First-principles data

[r2SCANh] α-silver gallate: volume per atom = 11.9 A^3/atom [measured: AgGaO2 (Pna21): volume 13.59 Å³/atom (293 K, diffraction)]
[PBE+D3] K3B6O10Br (R3m): volume per atom = 13.2 A^3/atom [measured: volume 13.12 Å³/atom (296 K, diffraction)]
[MS2] Ca4Al6WO16 (I-43m): volume per atom = 15.2 A^3/atom [measured: volume 14.85 Å³/atom (diffraction)]
[vdW-DF-cx] Cs2Hg3I8 (Cm): volume per atom = 44.1 A^3/atom [measured: volume 45.23 Å³/atom (294 K, diffraction)]
[rVV10] thiospinel CuRh2S4: volume per atom = 17.6 A^3/atom [measured: volume 16.76 Å³/atom (diffraction)]
[SCAN] hexagonal Mn5Si3: volume per atom = 12.5 A^3/atom [measured: volume 12.38 Å³/atom (diffraction)]
[optB86b-vdW] strontium chromate(VI) (SrCrO4) (P2_1/c): volume per atom = 14.3 A^3/atom [measured: volume 14.26 Å³/atom (diffraction)]
[PBEsol] EuTiO3 (Pm-3m): volume per atom = 11.7 A^3/atom [measured: volume 11.91 Å³/atom (diffraction)]
[vdW-DF-cx] zincblende beryllium telluride: volume per atom = 22.4 A^3/atom
[rVV10] Zn3In2S6 (P3m1): volume per atom = 22.4 A^3/atom [measured: volume 22.29 Å³/atom (diffraction)]
[r2SCAN+D3] ErPt2 (Fd-3m): volume per atom = 18.0 A^3/atom [measured: volume 18.11 Å³/atom (diffraction)]
[HSE06+D3] Cr2SiO4 (Fddd) (remark: D3 may have made this false): volume per atom = 10.6 A^3/atom [measured: volume 10.89 Å³/atom (diffraction)]
[BEEF-vdW] zircon-type lutetium vanadate (I4_1/amd): volume per atom = 13.3 A^3/atom [measured: volume 12.80 Å³/atom (298 K, diffraction)]
[r2SCAN+D3] L12 YPt3 (Pm-3m): volume per atom = 16.9 A^3/atom [measured: volume 16.84 Å³/atom (diffraction)]
[rVV10] 1T-titanium(IV) telluride (P-3m1): volume per atom = 28.2 A^3/atom [measured: volume 26.76 Å³/atom (diffraction)]
[vdW-DF-cx] sperrylite (platinum diarsenide): volume per atom = 17.9 A^3/atom [measured: volume 17.71 Å³/atom (diffraction)]
[rVV10] AlB2-type magnesium diboride: volume per atom = 9.6 A^3/atom [measured: volume 9.68 Å³/atom (diffraction)]
[r2SCAN0] inverse Heusler Fe2CoSi (F-43m): volume per atom = 11.8 A^3/atom
[B3LYP] CaGeO3 perovskite (Pnma): volume per atom = 10.6 A^3/atom [measured: volume 10.32 Å³/atom (diffraction)]
[optB88-vdW] aluminium triiodide (AlI3) (P2_1/c): volume per atom = 41.1 A^3/atom [measured: volume 41.17 Å³/atom (diffraction)]
[r2SCAN+rVV10] Cu2Sb (P4/nmm): volume per atom = 15.9 A^3/atom [measured: volume 16.28 Å³/atom (diffraction)]
[revPBE+D3] CsCl-type LuPd (Pm-3m): volume per atom = 19.4 A^3/atom [measured: volume 20.04 Å³/atom (diffraction)]
[r2SCAN+rVV10] rock-salt TmTe (Fm-3m), 4f electrons in the valence: volume per atom = 29.9 A^3/atom [measured: volume 31.82 Å³/atom (diffraction)]
[revPBE+D3] ErBiW2O9 (Pnma): volume per atom = 13.8 A^3/atom [measured: volume 13.79 Å³/atom (293 K, diffraction)]
[r2SCANh] trirutile zinc tantalate: volume per atom = 11.4 A^3/atom [measured: ZnTa2O6 (Pbcn): volume 11.32 Å³/atom (diffraction)]
[PBEsol] L21 Ni2MnIn: volume per atom = 13.2 A^3/atom [measured: volume 14.01 Å³/atom (diffraction)]
[revPBE] EuIn2As2 (P6_3/mmc): volume per atom = 29.4 A^3/atom [measured: volume 27.42 Å³/atom (90 K, diffraction)]
[HSE06] rhombohedral CsGeBr3 (R3m): volume per atom = 38.5 A^3/atom
[r2SCANh] HgF (I4/mmm): volume per atom = 18.4 A^3/atom [measured: volume 18.25 Å³/atom (diffraction)]
[rev-vdW-DF2] galena (PbS) (Fm-3m): volume per atom = 26.5 A^3/atom [measured: volume 25.91 Å³/atom (150 K, diffraction)]
[RPBE] LaNi (Cmcm): volume per atom = 23.9 A^3/atom
[r2SCAN+D3] monoclinic chromic chloride (remark: D3 may have made this false): volume per atom = 22.2 A^3/atom [measured: CrCl3 (P3212): volume 22.60 Å³/atom (diffraction)]